First-principles data

DFT (PBEsol) predicts that intermetallic Ta5Sn (Cmmm, orthorhombic) has a volume of 18.1 Å3/atom. DFT (PBEsol) gives cadmium telluride (CdTe) (P42/mnm, tetragonal) a volume of 36.1 Å3/atom. In the lab, CdTe (F-43m) shows a volume of 34.01 Å³/atom (diffraction). r²SCAN+D3(BJ) gives Zr3S3Se2Te (Cm, monoclinic) a volume of 25.4 Å3/atom. PET-MAD-S 1.6 (machine-learned potential) gives In4BNP4 (Cm, monoclinic) a volume of 20.2 Å3/atom. rMS-RPBEl gives BaSbO3 (R-3, rhombohedral) a volume of 15.7 Å3/atom. PET-OMat-S (machine-learned potential) predicts that silver copper indium sulfide (AgCuIn2S4) (I-42m, tetragonal) has a volume of 23.4 Å3/atom. DFT (r2SCAN) gives La2Ru2Ir2AsP3 (C2, monoclinic) a volume of 18.4 Å3/atom. DFT (PBEsol) predicts that intermetallic Co3Pt3Ni (R3m, rhombohedral) has a volume of 12.8 Å3/atom. DFT (r2SCAN) predicts that ScAgGa (P63/mmc) has a volume of 18.4 Å3/atom. r²SCAN+SOC gives intermetallic WPtAu (P4/nmm, tetragonal) a volume of 16.1 Å3/atom. DFT (LDA) gives SrCa2Zn5Ga4 (C2) a volume of 18.2 Å3/atom. DFT (r2SCAN) predicts that NbNO (C2/m) has a volume of 13.5 Å3/atom. Experiment gives NbNO (P21/c) a volume of 10.65 Å³/atom (diffraction).